First-principles data

Task: estimate the BEEF-vdW result for Mo<sub>2</sub>CoB<sub>2</sub> (space group Immm).
Answer: volume 10.3 Å³/atom

Task: estimate the SCAN result for Cs2MoBr6 (space group Fm-3m).
Answer: magnetic moment 0.22 μB/atom

Task: estimate the PET-OMAD-S (machine-learned potential) result for AgCuAl<sub>2</sub>O<sub>4</sub> (space group P-6m2) ((0001)-plane biaxial strain: +1%).
Answer: volume 10.6 Å³/atom

Task: estimate the r²SCAN result for La<sub>4</sub>GePTe<sub>2</sub> (space group P2/m).
Answer: lattice constant a 7.690 Å, lattice constant b 4.447 Å, lattice constant c 7.897 Å, density 5.947 g/cm³, mean distance to the nearest neighbour 3.109 Å and β of the conventional cell 109.0 °

Q: What does HSE12 give for half-Heusler MgPtSb?
A: The lowest optical phonon at the zone centre (negative if imaginary) is 140.5 cm⁻¹.

Task: estimate the MACE-MPA-0+D3(BJ) (machine-learned potential) result for Bi<sub>2</sub>S<sub>2</sub>Se (space group R3m).
Answer: bulk modulus 41 GPa

Q: What does HSE06 give for VCr2 (space group I4/mmm)?
A: The lowest optical phonon at the zone centre (negative if imaginary) is 245.9 cm⁻¹.

Task: estimate the r2SCAN+D3(BJ) result for CdHg<sub>4</sub>Zn<sub>3</sub>S<sub>8</sub> (space group R3m).
Answer: electron effective mass 0.09 m_e

Task: estimate the r²SCAN result for BaIrNiCu (space group R3m) (+1.6% biaxial strain in the (0001) plane).
Answer: volume 21.5 Å³/atom

Q: What does r2SCAN+SOC give for BaTi<sub>2</sub>N<sub>3</sub> (space group Immm) (in the unit cell of CaTi<sub>2</sub>N<sub>3</sub>)?
A: The density of states within about 0.2 eV of the Fermi level is 0.276 states/eV per atom.

Q: What does PET-OMAD-S (machine-learned potential) give for BaSr3Mg4 (space group Im-3m)?
A: The bulk modulus is 19 GPa.

Q: What does r2SCAN+D3(BJ) give for chalcostibite CuSbS<sub>2</sub> (space group Pnma) (under uniaxial strain of +1.2% in the [100] direction)?
A: The computed smallest direct gap is 1.070 eV.
Measurements on unstrained CuSbS2 (Pnma) find a smallest direct gap of 1.6 eV (300 K, optical absorption).

Q: What does PBEsol give for CaAg<sub>2</sub>SiSTe<sub>3</sub> (space group Cm)?
A: The electron effective mass is 0.18 m_e.

Q: What does HSE06 give for wurtzite MgTe (space group P63mc) (-3% uniaxial strain along [11-20])?
A: The lowest optical phonon at the zone centre (negative if imaginary) is 39.16 cm⁻¹.

Task: estimate the SCAN result for NbW<sub>2</sub>Mo<sub>2</sub>C<sub>5</sub> (space group P3m1).
Answer: volume 10.5 Å³/atom

Q: What does optB86b-vdW give for Li2SnO3 (space group Cmmm)?
A: The volume is 10.6 Å³/atom.

Task: estimate the rVV10 result for NbSnSSe3 (space group P3m1).
Answer: volume 23.7 Å³/atom

Task: estimate the rVV10 result for ordered SnS<sub>0.5</sub>Se<sub>1.5</sub> (space group P-1).
Answer: formation energy -0.34 eV/atom

Q: What does HSE06 give for Ti2NbC2Si (space group P-6m2)?
A: The formation energy is -0.88 eV/atom.

Task: estimate the r²SCAN result for ordered In<sub>0.5</sub>Al<sub>0.5</sub>N (space group Pmc2<sub>1</sub>) ((010)-plane biaxial strain: -2.4%).
Answer: longest distance from In to its first shell of neighbours 2.163 Å and strain normal to the (010) plane 1.872 %

Task: estimate the PBEsol result for Al6SbAs5 (space group Cm) (on the lattice of Ga6SbAs5).
Answer: lowest optical phonon at the zone centre (negative if imaginary) 37.89 cm⁻¹

Task: estimate the HSE06 result for cubic Cs<sub>2</sub>AgBiBr<sub>6</sub> (biaxially strained by +1.5% in the (001) plane, cell otherwise fixed).
Answer: computed smallest direct gap 3.255 eV, energy relative to the unstrained cell 2.146 meV/atom and mean in-plane stress, positive in tension 0.619 GPa
In the lab, Cs2AgBiBr6 (Fm-3m) shows a smallest direct gap of 2.5 eV (film, optical absorption).

Task: estimate the r²SCAN result for BaLaHf<sub>2</sub>O<sub>5</sub> (space group P4/mmm).
Answer: volume 15.1 Å³/atom

Q: What does PBEsol give for Sr<sub>2</sub>SnBi<sub>2</sub> (space group Cmc2<sub>1</sub>) (remark: without LO-TO splitting)?
A: The highest zone-center phonon is 140 cm-1.

Task: estimate the r²SCAN result for KTlPdClBr<sub>3</sub> (space group Pm).
Answer: formation energy -1.20 eV/atom

Q: What does r²SCAN give for fcc Ag ((111)-plane biaxial strain: +3%) (remark: doubtful)?
A: The energy relative to the unstrained cell is 14.45 meV/atom.

Q: What does PET-MAD-S 1.6 (machine-learned potential) give for Sc<sub>2</sub>PtCuAl<sub>4</sub> (space group Amm2)?
A: The formation energy is -0.77 eV/atom.

Q: What does r²SCAN give for NaPSSe<sub>2</sub> (space group Immm) (remark: without LO-TO splitting)?
A: The highest zone-center phonon is 522 cm-1.

Q: What does HSE06 give for MgSb<sub>2</sub>O<sub>6</sub> (space group P-31m)?
A: The lowest optical phonon at the zone centre (negative if imaginary) is 127.5 cm⁻¹.

Q: What does PET-OMat-S (machine-learned potential) give for Ga4NP2Sb (space group P3m1) (remark: without LO-TO splitting)?
A: The highest zone-center phonon is 545 cm-1.

Task: estimate the HSE06 result for Ag<sub>2</sub>ZnSiO<sub>4</sub> (space group Pc) ((001)-plane biaxial strain: +1.5%).
Answer: computed band gap 2.24 eV

Q: What does HSE06 give for In<sub>3</sub>Ga<sub>2</sub>P<sub>4</sub>As (space group Imm2)?
A: The lattice constant a is 4.063 Å, the lattice constant b is 4.073 Å, the lattice constant c is 29.01 Å, the density is 4.723 g/cm³, the mean distance to the nearest neighbour is 2.467 Å and the shortest distance from In to its first shell of neighbours is 2.536 Å.